First-principles data

| Formula | Space group | Case | observed | Method | Result |
|---|---|---|---|---|---|
| GeP | R-3m | - | GeP (C2/m): volume 20.75 Å³/atom (90 K, diffraction) | DFT-r2SCAN | volume 23 A^3/atom |
| CdGa18P18S | P1 | - | - | r²SCANh | computed E_g^SOC 2.30 eV; theoretical density 4.19 g cm⁻³; formation energy with respect to competing phases 22 meV atom⁻¹ |
| Heusler YPd2Sn | - | - | band gap 0 eV (D0_3 (BiF3 type), a metal, no gap) | DFT-PBEsol | computed band-gap energy 0.0 eV |
| Mn2Ge | P-3m1 | - | - | DFT-r2SCAN | computed band-gap energy 0.0 eV |
| YAuS2 | R-3m | carriers: holes | - | PBEsol, with HSE06's band energies | μ_h (best axis, full matrix elements) 88 cm²/(V s); μ_p in the basal plane of a uniaxial (tetragonal, trigonal or hexagonal) crystal 51 cm²/(V s); c-axis hole mobility (tetragonal, trigonal or hexagonal crystal) 88 cm²/(V s); hole mobility weighted by the density-of-states effective mass to the power 3/2 23 cm²/(V s); hole transport relaxation time τ_h 19 fs; p-type Seebeck coefficient magnitude predicted by that model for 10¹⁸ carriers/cm³ 370 μV/K |
| ReAlSi | P4/nmm | - | - | DFT-HSE06 | computed minimum direct energy gap 1.67 eV; theoretical density 9.95 g cm⁻³; formation energy with respect to competing phases -131 meV atom⁻¹ |
| KSbP2S6 | P21 | - | - | r²SCAN+rVV10 | ΔH_f -0.6 eV/atom |
| DyTa3S6 | P6322 | temperature: 300 | - | DFT-r2SCAN | c-axis lattice thermal conductivity at 300 K from the Boltzmann transport equation with r2SCAN 5.38 W/m-K |